KNa2AuH5 (I4/mcm) | r2SCAN | volume 15 Å³/atom
Al3 Re1 Ti4 (I4/mmm) | r2SCAN | volume 16 Å³/atom
Cl6 Cu1 K2 Rh1 (Fm-3m) | r²SCAN+rVV10 | volume 22 Å³/atom
Cu2 La2 Sc1 (P4/mbm) | PBE | volume 25 Å³/atom
ZrO2 (zirconium dioxide) (C2/m) | r2SCAN | volume 15 Å³/atom; vs experiment: ZrO2 (P21/c): volume = 11.74 Å³/atom (diffraction)
Ac2 Pd1 Ru1 (Fm-3m) | r2SCAN | volume 26 Å³/atom
LiInSe2 (Pna21) | PBE | volume 27 Å³/atom
O4 Th1 Ti1 (I41/amd) | r2SCAN | volume 15 Å³/atom